How well do first-principles methods describe RbHgF3 (Pm-3m)?

Lattice constant a: calculated: PBE 4.626 Å | measured: 4.47 Å (cubic perovskite)
Volume: calculated: WC 18.82 Å³/atom; SevenNet-0 (machine-learned potential) 19.88 Å³/atom; RPBE 20.24 Å³/atom; PBE 19.8 Å³/atom; CHGNet 0.3.0 (machine-learned potential) 19.71 Å³/atom; AM05 19.11 Å³/atom | measured: 17.86 Å³/atom (diffraction)